DFT results

monoclinic ordered TiMo0.5W0.5Ge2Si2 (C2, no. 5); PET-MAD-S 1.6 (machine-learned potential); incompressibility 155 GPa
orthorhombic GeHfO10W2 (Pmm2, no. 25); rVV10 (remark: doubtful: the gap is so narrow that the bands may be inverted); electron band mass 0.29 m0
monoclinic SSeSn (C2/m, no. 12), 2D sheet, 2 ML; rev-vdW-DF2 (remark: doubtful); electron band mass 0.34 m0
tetragonal SiVZr (P4/nmm, no. 129); PBE; unit cell dimension a 3.689 Å; cell parameter along the c axis 7.239 Å; mass per unit volume 5.741 g/cm^3; mean NN distance 2.618 Å; smallest interatomic separation 2.560 Å; vs experiment: a = 3.695, c = 7.212 Å (diffraction)
LiF (Fm-3m), (001) surface, 22.0 Å film; rSCAN; ionization energy 8.17 eV; vs experiment: LiF (Fm-3m): ionisation energy = 12 eV (approximate value, top of F 2p valence band)
Fe3Co2Pt (P2/m), (100) surface, 12.6 Å film; PBE; mean NN distance 2.432 Å; slab thickness between the outermost nuclei 10.57 Å; smallest interatomic separation 2.336 Å
trigonal Al2Cu (P-3m1, no. 164); PBEsol+D3; DOS within ~0.2 eV of EF 0.269 states/eV per atom; avg. Fermi velocity vF 9.381 10⁵ m/s
monoclinic GeSiTi (0 0 1) (C2/c, no. 15), 8.6 Å thin film; PBEsol; mean NN distance 2.532 Å; slab thickness between the outermost nuclei 6.830 Å; smallest interatomic separation 2.447 Å